Compound; Space group; System; Method; Calculated band gap [eV]; experiment
lanthanum nickel iodide La₂Ni₂I; No. 63; -; r2SCAN+rVV10; 0.00; -
hafnium nitride Hf₄N₃; No. 166; -; r2SCAN meta-GGA; 0.00; -
Na₅HP₂O₈; No. 31; -; HSE06 hybrid DFT; 5.47; -
Li₃SbS₄ (lithium thioantimonate); No. 31; -; r2SCAN meta-GGA; 2.64; -
CrSBr; P42/mmc; -; r2SCAN+rVV10; 0.55; CrSBr (FeOCl-type layered, Pmmn): band gap = 1.54 eV (scanning tunnelling spectroscopy)
Ni3ZnInGe; P-6m2; no spin; r2SCAN meta-GGA; 0.00; -
lithium silver beryllium fluoride LiAgBeF₄; No. 82; -; HSE06 hybrid DFT; 4.96; -
Sc₂Li₃Na₃F₁₂ garnet; -; -; r2SCAN meta-GGA; 7.80; -
GePS; Cmcm; -; HSE06 hybrid DFT; 1.33; -
LuCuSnS3; Cmcm; -; DD-r2SCANH with spin-orbit coupling; 1.84; -
AlTaO₄ (aluminum tantalate); No. 12; -; evGW0; 7.10; -
Ag2ZnSiO4; Pc; -; r2SCAN meta-GGA; 1.05; -